Computed values

Measurements on Ba6Ge25 (P4132) find a = 14.563 Å (298 K, XRD).
Q: What does B3LYP give for chiral clathrate Ba6Ge25?
A: The a-axis lattice constant is 15.062 angstrom.

When Co2B (I4/mcm) is measured, the volume is 8.85 Å³/atom (diffraction).
Task: estimate the vdW-DF2 result for Co2B (I4/mcm, No. 140).
Answer: cell volume per atom 9 Å³/atom

Task: estimate the r2SCAN result for alpha-MnMoO4.
Answer: cohesive energy E_coh 5.49 eV/atom

Experimentally, AgCl (Fm-3m) has a cohesive energy of 127 kcal/mol, or 2.75 eV per atom.
Task: estimate the r2SCAN+rVV10 result for rock-salt AgCl.
Answer: cohesive energy E_coh 2.91 eV/atom

Experiment gives Mn3O4 (I41/amd) a bulk modulus of 137.4 GPa.
Task: estimate the PBE, under hydrostatic pressure result for alpha-Mn3O4.
Answer: B_0 111 GPa

In the lab, LiLuF4 (I41/a) shows a = 5.13, c = 10.55 Å.
Q: What does r2SCANh give for scheelite LiLuF4?
A: The a-axis lattice constant is 5.100 angstrom and the lattice parameter c is 10.501 angstrom.

Measurements on As4S3 (Pnma) find a = 11.21, b = 9.9, c = 6.58 Å (diffraction, on the paper's own axes).
Q: What does LAK give for dimorphite (As4S3)?
A: The a-axis lattice constant is 9.378 angstrom, the b-axis lattice constant is 8.367 angstrom and the lattice parameter c is 10.551 angstrom.

Experiment gives CrO2 (P42/mnm) a = 4.41 Å.
Q: What does r2SCAN give for rutile CrO2 (P4_2/mnm, No. 136)?
A: The a-axis lattice constant is 4.406 angstrom.